Calculated properties

At the PBEsol level, Mn₆Zn₂CSe (space group P4/mmm) shows a lattice constant a of 4.125 Å, a lattice constant c of 7.963 Å, a density of 6.756 g/cm³ and a mean distance to the nearest neighbour of 2.136 Å.
At the r²SCAN+D3(BJ) level, the tungsten molybdenum rhenium sulfide W₂MoReS₈ (space group P3m1) shows a lattice constant a of 3.177 Å, a lattice constant c of 24.56 Å, a density of 7.009 g/cm³, a mean distance to the nearest neighbour of 2.399 Å, a shortest distance from W to its first shell of neighbours of 2.406 Å and a longest distance from W to its first shell of neighbours of 2.407 Å.
In the lab, unstrained Ti3C2Si (P63/mmc) shows a = 3.068 Å and a density of 4.53 g/cm³ (ceramic). According to PBE, Ti₃C₂Si MAX phase (biaxial ε∥ = +0.8%, (0001) plane) has a lattice constant a of 3.099 Å, a lattice constant c of 17.66 Å, a density of 4.427 g/cm³, a mean distance to the nearest neighbour of 2.218 Å, a shortest distance from Si to its first shell of neighbours of 2.709 Å and a longest distance from Si to its first shell of neighbours of 2.709 Å.
According to PBEsol, the nickel aluminum germanide Ni₇Al₂Ge₂ (space group P6̄m2) has a lattice constant a of 3.936 Å, a lattice constant c of 9.799 Å, a density of 7.707 g/cm³, a mean distance to the nearest neighbour of 2.349 Å, a shortest distance from Ni to its first shell of neighbours of 2.272 Å and a longest distance from Ni to its first shell of neighbours of 2.649 Å.
As measured, BiFeO3 (perovskite, R3c) has a density of 8.331 g/cm³ (from unit-cell volume). According to PBEsol, BiFeO3 (space group Pm-3m) has a lattice constant a of 3.802 Å, a density of 9.453 g/cm³ and a mean distance to the nearest neighbour of 2.058 Å.
According to PBE, CdMnTi2O6 (space group R3) (-0.75% biaxial strain in the (0001) plane) has a lattice constant a of 5.186 Å, a lattice constant c of 14.71 Å, a density of 5.220 g/cm³, a mean distance to the nearest neighbour of 1.941 Å, a shortest distance from Mn to its first shell of neighbours of 2.095 Å and a longest distance from Mn to its first shell of neighbours of 2.284 Å.
At the PBE level, ordered Cd₀.₂₅Zn₀.₇₅O (space group Amm2) (biaxial ε∥ = +4.5%, (001) plane) shows a lattice constant a of 3.497 Å, a lattice constant b of 7.052 Å, a lattice constant c of 8.855 Å, a density of 5.666 g/cm³, a mean distance to the nearest neighbour of 2.037 Å and a shortest distance from Zn to its first shell of neighbours of 1.992 Å.
At the PBE level, the sodium calcium niobium oxide NaCa₂Nb₃O₁₀ (space group P4/mmm) shows a lattice constant a of 3.918 Å, a lattice constant c of 15.03 Å, a density of 3.898 g/cm³ and a mean distance to the nearest neighbour of 2.070 Å.
According to PBE, ordered W₀.₅Mo₀.₅ (space group Cmmm) has a lattice constant a of 3.167 Å, a lattice constant b of 4.487 Å, a lattice constant c of 4.488 Å, a density of 14.57 g/cm³ and a mean distance to the nearest neighbour of 2.746 Å.
At the PBE level, the magnesium cadmium zinc telluride MgCd₂ZnTe₄ (space group Pmmm) (external pressure of 3 GPa) shows a lattice constant a of 4.169 Å, a lattice constant b of 5.907 Å, a lattice constant c of 8.373 Å, a density of 6.643 g/cm³, a mean distance to the nearest neighbour of 2.934 Å and a mean distance from the Te site to its 6 nearest neighbours of 2.954 Å.
At the r2SCAN level, ordered Hf₀.₅Zr₀.₅O₂ (space group Pc) shows a lattice constant a of 5.068 Å, a lattice constant b of 5.043 Å, a lattice constant c of 5.254 Å, a density of 8.254 g/cm³, a mean distance to the nearest neighbour of 2.061 Å and a β of the conventional cell of 90.19 °.
According to PBE+D3(BJ), the niobium molybdenum sulfide NbMo₃S₈ (space group P6̄m2) (biaxial ε∥ = -1.5%, (0001) plane) has a lattice constant a of 3.137 Å, a lattice constant c of 24.09 Å, a density of 5.153 g/cm³, a mean distance to the nearest neighbour of 2.405 Å, a shortest distance from Nb to its first shell of neighbours of 2.432 Å and a longest distance from Nb to its first shell of neighbours of 2.432 Å.
In experiments on LuVO4 (I41/amd), a = 7.024, c = 6.229 Å (zircon-type, single crystal, 296 K, single-crystal X-ray diffraction) and the density is 6.266 g/cm³ (zircon-type, single crystal, 296 K, X-ray density, single-crystal X-ray diffraction). According to PBEsol, zircon lutetium vanadate has a lattice constant a of 6.966 Å, a lattice constant c of 6.157 Å, a density of 6.446 g/cm³ and a mean distance to the nearest neighbour of 1.793 Å.
According to PBEsol, La2Ni2GaAs (space group Imm2) (+0.5% biaxial strain in the (001) plane) has a lattice constant a of 4.108 Å, a lattice constant b of 4.143 Å, a lattice constant c of 14.41 Å, a density of 7.309 g/cm³, a mean distance to the nearest neighbour of 2.627 Å and a shortest distance from Ga to its first shell of neighbours of 2.401 Å.
At the PBE+D3(BJ) level, B₂NP (space group Pmm2) shows a lattice constant a of 2.825 Å, a lattice constant b of 6.739 Å, a lattice constant c of 5.032 Å, a density of 2.309 g/cm³ and a mean distance to the nearest neighbour of 1.557 Å.
According to LDA, the platinum palladium silicide PtPdSi₂ (space group Pmn2₁) (biaxial ε∥ = +0.8%, (001) plane) has a lattice constant a of 3.555 Å, a lattice constant b of 5.586 Å, a lattice constant c of 5.909 Å, a density of 10.12 g/cm³, a mean distance to the nearest neighbour of 2.419 Å and a shortest distance from Pt to its first shell of neighbours of 2.426 Å.
According to PBEsol, Ba₃SrZr₂Nb₂O₁₂ (space group I4mm) (+1% axial strain in the [001] direction) has a lattice constant a of 5.806 Å, a lattice constant c of 16.63 Å, a density of 6.280 g/cm³, a mean distance to the nearest neighbour of 2.213 Å, a shortest distance from Ba to its first shell of neighbours of 2.897 Å and a longest distance from Ba to its first shell of neighbours of 2.985 Å.
In the lab, unstrained BaTiO3 (P4mm) shows a density of 6.02 g/cm³ (300 K). In the lab, unstrained BaTiO3 (tetragonal perovskite, P4mm) shows a = 3.99, c = 4.03 Å. At the PBE level, tetragonal barium metatitanate (-1.5% axial strain in the [001] direction) shows a lattice constant a of 4.009 Å, a lattice constant c of 4.164 Å, a density of 5.785 g/cm³, a mean distance to the nearest neighbour of 2.098 Å, a shortest distance from O to its first shell of neighbours of 1.823 Å and a longest distance from O to its first shell of neighbours of 2.013 Å.
At the PBE level, the barium titanium tin oxide Ba₂TiSnO₆ (space group P4/mmm) shows a lattice constant a of 4.106 Å, a lattice constant c of 8.171 Å, a density of 6.476 g/cm³, a mean distance to the nearest neighbour of 2.185 Å, a shortest distance from Ti to its first shell of neighbours of 1.962 Å and a longest distance from Ti to its first shell of neighbours of 2.053 Å.
When GeSe (Pnma) is measured, the density is 5.6 g/cm³. At the rev-vdW-DF2 level, GeSe (space group Cmcm) shows a lattice constant a of 4.018 Å, a lattice constant b of 11.29 Å, a lattice constant c of 4.052 Å, a density of 5.482 g/cm³ and a mean distance to the nearest neighbour of 2.529 Å.
At the LDA level, Mg₂TiGeO₆ (space group R3) (biaxial ε∥ = -3%, (0001) plane) shows a lattice constant a of 4.824 Å, a lattice constant c of 13.91 Å, a density of 4.710 g/cm³, a mean distance to the nearest neighbour of 1.863 Å, a shortest distance from Mg to its first shell of neighbours of 1.976 Å and a longest distance from Mg to its first shell of neighbours of 2.117 Å.
At the PBE level, NbSbO₅ (space group Cc) (biaxial ε∥ = -1.6%, (001) plane) shows a lattice constant a of 12.87 Å, a lattice constant b of 4.804 Å, a lattice constant c of 5.572 Å, a density of 5.827 g/cm³, a mean distance to the nearest neighbour of 1.921 Å and a shortest distance from Sb to its first shell of neighbours of 1.947 Å.
According to PBEsol, BiSbSeTe₂ (space group Imm2) has a lattice constant a of 4.371 Å, a lattice constant b of 6.146 Å, a lattice constant c of 22.13 Å, a density of 7.429 g/cm³ and a mean distance to the nearest neighbour of 3.032 Å.
At the PBE level, a 2D sheet of Y₂C₂IBr (uniaxial strain of +1.5% in the sheet plane, transverse to the shortest primitive vector) shows a lattice constant a of 3.841 Å, a lattice constant b of 7.280 Å, a mean distance to the nearest neighbour of 2.223 Å, a height between the outermost atoms of 6.757 Å, a shortest distance from Br to its first shell of neighbours of 2.903 Å and a longest distance from Br to its first shell of neighbours of 3.117 Å.
According to PBE, LaFePtGe2 (space group I-4m2) (+1.5% biaxial strain in the (001) plane) has a lattice constant a of 4.386 Å, a lattice constant c of 10.09 Å, a density of 9.156 g/cm³, a mean distance to the nearest neighbour of 2.670 Å, a shortest distance from Ge to its first shell of neighbours of 2.503 Å and a longest distance from Ge to its first shell of neighbours of 2.633 Å.
According to PBE, In₄NP₂As (space group R3m) has a lattice constant a of 4.097 Å, a lattice constant c of 40.46 Å, a density of 5.169 g/cm³ and a mean distance to the nearest neighbour of 2.451 Å.
At the PBEsol level, the copper cadmium tin oxide Cu₂CdSnO₄ (space group P3̄m1) shows a lattice constant a of 3.407 Å, a lattice constant c of 11.45 Å, a density of 6.092 g/cm³, a mean distance to the nearest neighbour of 1.894 Å, a shortest distance from Cu to its first shell of neighbours of 1.747 Å and a longest distance from Cu to its first shell of neighbours of 1.845 Å.
Experiment gives unstrained WO3 (P21/c) a density of 7.16 g/cm³ (specific gravity). According to PBE, tungstia (space group P1) (biaxial ε∥ = -1.5%, (001) plane) has a lattice constant a of 7.282 Å, a lattice constant b of 7.591 Å, a lattice constant c of 8.356 Å, a density of 5.939 g/cm³, a mean distance to the nearest neighbour of 1.829 Å and a shortest distance from W to its first shell of neighbours of 1.717 Å.
According to PBEsol, Ga₃AlN₂P₂ (space group Cmm2) has a lattice constant a of 7.010 Å, a lattice constant b of 7.041 Å, a lattice constant c of 4.933 Å, a density of 4.448 g/cm³ and a mean distance to the nearest neighbour of 2.070 Å.
At the PBEsol level, the magnesium iron oxide MgFeO₃ (space group R3̄) (-1% axial strain in the [0001] direction) shows a lattice constant a of 4.913 Å, a lattice constant c of 13.44 Å, a density of 4.546 g/cm³, a mean distance to the nearest neighbour of 1.895 Å, a shortest distance from Fe to its first shell of neighbours of 1.868 Å and a longest distance from Fe to its first shell of neighbours of 1.877 Å.
When FePS3 (C2/m) is measured, a = 5.94, b = 10.26 Å (on the paper's own axes). When unstrained FePS3 (C2/m) is measured, the density is 3.1 g/cm³ (X-ray density, X-ray diffraction). According to rVV10, FePS3 (space group C2/m) (+2.25% biaxial strain in the (001) plane) has a lattice constant a of 6.084 Å, a lattice constant b of 10.58 Å, a lattice constant c of 6.640 Å, a density of 2.986 g/cm³, a mean distance to the nearest neighbour of 2.168 Å and a shortest distance from Fe to its first shell of neighbours of 2.546 Å.
According to PBEsol, InAl2N3 (space group Cc) has a lattice constant a of 9.738 Å, a lattice constant b of 5.639 Å, a lattice constant c of 6.108 Å, a density of 4.894 g/cm³, a mean distance to the nearest neighbour of 1.928 Å and a β of the conventional cell of 121.5 °.